Computed values

Crystal	Symmetry	Case	Functional	Magnetic moment per atom [μ_B/atom]	measured
trigonal Eu₂H₃Cl	P3̄m1	under biaxial strain of +2.4% in the (0001) plane	PBEsol+SOC	2.32	-
orthorhombic Fe₂Mn₃Pt₂Ni	Pmm2	-	DFT-PBEsol	1.62	-
cubic PtCo₃Al₄	Im3̄m	-	LAK	0.27	-
FeCo3N	Pm-3m	-1.2% uniaxial strain along [110]	rMGGAC	1.61	-
InFeGaF6	C2	spins 90° spiral	WC	0.00	-
L10 iron platinum	-	2 GPa	HSE03	1.80	FePt (P4/mmm) at ambient pressure: net moment = 1.7 μB/atom
tetragonal Fe₂Co₉Cu	P4/mmm	-	DFT (r2SCAN)	1.82	-
orthorhombic Fe₂Pd₇	Fmmm	FM ordering	BEEF-vdW	0.95	-
CdNiO2	Pmmm	on the lattice of MgNiO2	LDA+U	0.00	-
BaLaFeTaO6	I-4	-0.8% uniaxial strain along [100]	r2SCAN-L	0.40	-
rhombohedral RuBi₂AlO₆	R3̄	-	DFT (r2SCAN)	0.10	-
tetragonal MnCo₂Ir₂ZnGa₂	P4mm	-	BEEF-vdW	0.56	-